First-principles data

PbFe2S3 in Cmcm; SevenNet-0 (machine-learned potential) (remark: doubtful: it relaxed to a cell whose proportions differ from the given one's by over 8%); enthalpy of formation: -0.41 eV per atom
β-trisilicon tetranitride in P6_3/m, #176; PBE+D3(BJ) (remark: doubtful: it includes the strain energy of another functional's geometry); enthalpy of formation: -1.22 eV per atom [expt.: formation enthalpy -828 kJ/mol (powder, 298.15 K, fluorine combustion calorimetry)]